FeB-type TiSi (space group Pnma), +2.25% shear strain between [100] and [010] / MGGAC / density of states within about 0.2 eV of the Fermi energy: 0.262 states/eV per atom
monoclinic ordered In₀.₂₅Al₀.₂₅Ga₀.₅Te₀.₂₅Se₀.₇₅ (space group Cm, #8), (100)-plane biaxial strain: +1.6% / r2SCAN+D3(BJ) / lowest optical phonon frequency at Γ (imaginary shown as negative): 48.81 cm⁻¹
orthorhombic ordered MgS₀.₂Se₀.₈ (space group Immm, #71), ε = +3.6% along [010], all other strain components zero / HSE / computed min. direct gap: 2.783 eV
rhombohedral BeCd₄S₄Se (space group R3m, #160) / GGA-PBEsol / C13: 46.63 GPa / C33: 119.8 GPa / C44: 15.48 GPa / Poisson's ratio (Voigt–Reuss–Hill average): 0.384 / vL (polycrystal): 4.149 km s⁻¹ / polycrystalline transverse sound velocity: 1.800 km s⁻¹
tetragonal Mg-Zr-Cu compound Mg₂ZrCu (space group I4/mmm, #139) / r2SCAN+SOC / average volume per atom: 19.1 Å³ per atom
tetragonal W-Rh-Al compound WRh₂Al (space group P4/mmm, #123) / RPA@r2SCAN / formation enthalpy: -0.60 eV/atom
orthorhombic vanadium tungsten silicide V₂WSi₆ (space group C222, #21) / rev-vdW-DF2 / density of states within about 0.2 eV of the Fermi energy: 0.446 states/eV per atom
Zr2TiMoN4 (space group I4/mmm) / r²SCAN / average volume per atom: 11.0 Å³ per atom
rhombohedral Ge₄PbS₂Se₃ (space group R3m, #160) / r²SCAN / formation enthalpy: -0.25 eV/atom
tetragonal beryllium mercury sulfide BeHgS₂ (space group I4̄2d, #122) / mTASK / mh* (harmonic average over directions): 0.703 mₑ
Sc3Al2N5 (space group R-3m) / WC / computed VBM–CBM gap: 0.42 eV
InAs (space group P4/nmm) / rVV10 (remark: doubtful) / density of states within about 0.2 eV of the Fermi energy: 0.249 states/eV per atom
tetragonal AgCuMgSnTe₄ (space group I4̄, #82), [001] axis strained uniaxially by +2% / MACE-MPA-0 (machine-learned potential) / strain energy: 0.883 meV atom⁻¹ / uniaxial stress σ (positive in tension): 0.446 GPa
rhombohedral F₆SiSr (space group R3̄, #148) / r²SCAN / formation enthalpy: -3.78 eV/atom
orthorhombic ordered Cd₀.₅Zn₀.₅S₀.₅Se₀.₅ (space group Pmm2, #25), (001)-plane biaxial strain: +1.2% / HSE / computed min. direct gap: 2.029 eV; vs expt.: Cd0.5Zn0.5S0.5Se0.5 (wurtzite, P63mc): band gap 2.43 eV (film, 300 K, optical transmission)
SrNiAu2 (space group R3m) / LAK / density of states within about 0.2 eV of the Fermi energy: 0.514 states/eV per atom / mean carrier speed at the Fermi energy: 5.390 10⁵ m/s